{"compound": "AsS4Sc4", "space_group": "C2/m", "system": "+4.5% [100] uniaxial strain, lateral dimensions fixed", "method": "DFT-LDA", "computed E_gap [eV]": 0.00}
{"compound": "ordered InP0.8Sb0.2", "space_group": "R3m", "method": "MN12-SX", "computed E_gap [eV]": 0.00}
{"compound": "C15 Cr2Zr", "system": "ε_biax = +1.5% in the (111) plane", "method": "DFT (PBEsol)", "computed E_gap [eV]": 0.00}
{"compound": "GaLaSeTe", "space_group": "Pm", "method": "r2SCAN meta-GGA", "computed E_gap [eV]": 0.93}
{"compound": "hcp Rh", "method": "PBEsol+DMFT", "computed E_gap [eV]": 0.00, "observed": "Rh (Fm-3m): band gap = 0 eV (a metal, no gap)"}
{"compound": "AlSe2", "space_group": "P1", "system": "at the lattice parameters of GaSe2", "method": "HSE06 hybrid DFT", "computed E_gap [eV]": 2.04}
{"compound": "ScAl2Ga2N5", "space_group": "I-4m2", "system": "-0.5% biaxial strain in the (001) plane", "method": "HSE06 hybrid DFT", "computed E_gap [eV]": 3.67}
{"compound": "CdPb2SnTe4", "space_group": "R-3m", "method": "r2SCAN+SOC", "remark": "doubtful: the gap is so narrow that the bands may be crossed or inverted", "computed E_gap [eV]": 0.13}
{"compound": "In4O8Si", "space_group": "C2/m", "system": "at 12 GPa", "method": "HSE06 hybrid DFT", "computed E_gap [eV]": 3.10}
{"compound": "As2Cr3O2Pb2", "space_group": "I-4m2", "system": "ε_biax = -1% in the (001) plane", "method": "HSE06 hybrid DFT", "remark": "doubtful", "computed E_gap [eV]": 0.00}
{"compound": "MnS", "space_group": "I-4m2", "method": "HSE03", "computed E_gap [eV]": 3.32}
{"compound": "InNaO2", "space_group": "R-3m", "system": "uniaxial strain ∥ [1-100]: -0.8%", "method": "r2SCAN0", "computed E_gap [eV]": 4.72, "observed": "InNaO2 (R-3m): optical gap = 3.85 eV (from a Tauc plot, at an unstated temperature, by diffuse reflectance, on a powder)"}